{"compound": "monoclinic Ag4HgGe2S7", "space_group": "Cc, no. 9", "system": "Cu substitutional on Ag (CuAg) (site 2 of 4), site fraction 1/8", "method": "PET-OMat-S (machine-learned potential)", "substitution energy [eV]": -0.22}
{"compound": "trigonal Pt2Si", "space_group": "P31m, no. 157", "system": "Al substitutional on Pt (AlPt) (11-fold site), site fraction 1/18", "method": "DFT (PBEsol)", "electronic density of states near the Fermi level (within about 0.4 eV) [states/eV per atom]": 0.197}
{"compound": "tetragonal YFe4As2", "space_group": "P42/mnm, no. 136", "system": "(100) slab, slab thickness = 3.6 Å", "method": "PBEsol+SOC", "net magnetization [Bohr magnetons per atom]": 1.12}
{"compound": "monoclinic Ni4Au2Si7", "space_group": "C2/m, no. 12", "system": "(001) slab, slab thickness = 22.4 Å", "method": "rMS-RPBEl", "remark": "doubtful: it includes the strain energy of another functional's geometry", "surface energy σ [J m-2]": 1.86}
{"compound": "YFeF6", "space_group": "Fm-3m", "system": "(001) surface, 12.3 Å film", "method": "DFT-LDA", "calculated bandgap energy [eV]": 0.37}
{"compound": "tetragonal BeCdSn2As4", "space_group": "I-4, no. 82", "system": "(100) slab, slab thickness = 8.7 Å", "method": "r2SCAN+rVV10", "EA [eV]": 4.07}
{"compound": "cubic Ti3Bi", "space_group": "Pm-3n, no. 223", "system": "neutral Bi vacancy defect (VBi), Ti-rich case, periodic cell with 32 atoms", "method": "DFT (PBEsol)", "E_f [eV]": 3.25}
{"compound": "tetragonal CoPt4Pd", "space_group": "P4/mmm, no. 123", "method": "DFT (PBEsol)", "remark": "without LO-TO splitting", "maximum zone-center phonon frequency (no LO-TO splitting) [cm-1]": 250}
{"compound": "trigonal GaBN2", "space_group": "P3m1, no. 156", "system": "(11-20) slab, slab thickness = 4.3 Å", "method": "r2SCAN meta-GGA", "surface energy σ [J m-2]": 1.15}
{"compound": "tetragonal NbAu2Zn3", "space_group": "P4/mmm, no. 123", "method": "r2SCAN meta-GGA", "calculated bandgap energy [eV]": 0.00}
{"compound": "cubic MgPdAuZn", "space_group": "F-43m, no. 216", "system": "(110) slab, slab thickness = 11.1 Å", "method": "r2SCAN+SOC", "work function φ [eV]": 4.36}
{"compound": "orthorhombic Sn4As3S", "space_group": "Cmmm, no. 65", "system": "neutral interstitial B (B_i), vs. pure elements, 32 atoms/cell", "method": "vdW-DF2", "remark": "doubtful: it includes the strain energy of another functional's geometry", "E_f [eV]": 2.80}
{"compound": "monoclinic Li2UTe3", "space_group": "C2/m, no. 12", "method": "DFT (PBEsol)", "a-axis lattice constant [Å]": 7.321, "lattice constant b [Å]": 12.68, "cell length c [Å]": 7.291, "ρ_calc [g/cm^3]": 6.610, "average nearest-neighbor distance ⟨dNN⟩ [Å]": 2.961, "conventional-cell β [degrees]": 109.5}
{"compound": "tetragonal K2TeI4", "space_group": "I4/mmm, no. 139", "system": "neutral I vacancy defect (VI), cell size N_atoms = 28", "method": "HSE06 hybrid DFT", "calculated maximum gap around the Fermi energy [eV]": 1.482, "calculated highest occupied to lowest unoccupied eigenvalue gap [eV]": 1.482, "cell spin magnetic moment [Bohr magnetons]": 1, "max. atomic spin moment ms [Bohr magnetons]": 0.474}
{"compound": "monoclinic CaFe4Al8", "space_group": "C2/m, no. 12", "method": "DFT (PBEsol)", "electronic density of states near the Fermi level (within about 0.4 eV) [states/eV per atom]": 0.616, "DOS spin polarization near EF [%]": -24.76, "max. atomic spin moment ms [Bohr magnetons]": 1.433, "observed": "CaFe4Al8 (I4/mmm): ordered moment 0.714 μB (for Fe, 4 K, neutron powder diffraction)"}
{"compound": "hexagonal Sc3RhPd2Ga3", "space_group": "P-62m, no. 189", "system": "(10-10) slab, slab thickness = 6.3 Å", "method": "DFT (PBEsol)", "work function φ [eV]": 3.77}
{"compound": "rhombohedral BiNiF6", "space_group": "R-3, no. 148", "method": "PBEsol+DMFT", "largest lasting magnetic moment of any d shell in the paramagnetic regime [Bohr magnetons]": 1.608, "instantaneous d-shell moment (maximum over sites) [Bohr magnetons]": 1.787}
{"compound": "tetragonal TiTaWRu", "space_group": "P4mm, no. 99", "method": "DFT (PBEsol)", "formation enthalpy [eV per atom]": -0.34}
{"compound": "orthorhombic TaW5Mo", "space_group": "Fmm2, no. 42", "system": "(100) slab, slab thickness = 7.9 Å", "method": "r2SCAN+SOC", "remark": "doubtful: it includes the strain energy of another functional's geometry", "surface energy σ [J m-2]": 4.02}
{"compound": "tetragonal TaV5Si2", "space_group": "P-4m2, no. 115", "method": "PET-OMat-S (machine-learned potential)", "formation enthalpy [eV per atom]": -0.40}
{"compound": "Fe3Sn", "space_group": "Fm-3m", "system": "Zn substituting for Fe (next to 4 Fe and 4 Sn), 16.7% Zn", "method": "DFT (PBEsol)", "⟨dNN⟩ (dopant site, 8-fold coordination) [Å]": 2.709, "ΔV_atom/V_atom [%]": 4.567}
{"compound": "trigonal Mg3Cd3STe5", "space_group": "P3m1, no. 156", "method": "DFT (PBEsol)", "calculated maximum gap around the Fermi energy [eV]": 0.606, "calculated highest occupied to lowest unoccupied eigenvalue gap [eV]": 0.606}
{"compound": "trigonal Ga2AlN3", "space_group": "P3m1, no. 156", "system": "C substitutional on N (CN) (site 2 of 6), with 16.7% carbon", "method": "HSEsol", "remark": "doubtful", "calculated maximum gap around the Fermi energy [eV]": 1.156, "cell spin magnetic moment [Bohr magnetons]": 0.120, "max. atomic spin moment ms [Bohr magnetons]": 0.062, "observed": "Ga2AlN3 (alloy, P63mc): band gap 4.09 eV (film, photoluminescence peak)"}
{"compound": "Cd4Hg2Se5Te", "space_group": "P3m1", "system": "neutral Hg vacancy (site 1 of 2), 48-atom cell, from the pure elements", "method": "MACE-MPA-0+D3(BJ) (machine-learned potential)", "E_f [eV]": 0.90}